Computed values

cubic Al1 Nb1 O6 Pb2 in Fm-3m by DFT (r2SCAN) -> volume per atom 12.1 Å³ per atom
tetragonal Cs2 F5 Ni1 in P4/mmm, -1.2% axial strain in the [001] direction by DFT (r2SCAN) -> volume per atom 20.8 Å³ per atom
orthorhombic Ga1 Ti3 in Pmmn by hybrid DFT (HSE06) -> volume per atom 16.2 Å³ per atom; vs experimental value: Ga1 Ti3 (P63/mmc): volume = 16.54 Å³/atom (diffraction)
tetragonal Ag1 Hf1 Sb1 in P4/nmm by DFT (r2SCAN) -> volume per atom 23.2 Å³ per atom
trigonal In1 S3 Si1 in P-31m by r2SCAN+D3(BJ) -> volume per atom 21.8 Å³ per atom
hexagonal In2 Ir1 Mg4 Pd1 in P-6m2 by MACE-MPA-0 (machine-learned potential) -> volume per atom 20.1 Å³ per atom
monoclinic Au1 P1 S2 in Cm, +2.4% axial strain in the [001] direction by PBEsol+D3(BJ) -> volume per atom 20.1 Å³ per atom
rhombohedral Ca2 Li1 Rh3 in R-3m by DFT (r2SCAN) -> volume per atom 17.8 Å³ per atom
HfNbVN3 in P312 by BEEF-vdW -> volume per atom 10.8 Å³ per atom
orthorhombic In5 Sb3 Te3 in Pmm2 by DFT-LDA -> volume per atom 34.6 Å³ per atom
cubic Ac1 Cl1 S1 in F-43m by BLYP+SOC -> volume per atom 31.0 Å³ per atom
infinite-layer SrCuO₂, +3.6% axial strain in the [110] direction by MACE-MPA-0 (machine-learned potential) -> volume per atom 13.9 Å³ per atom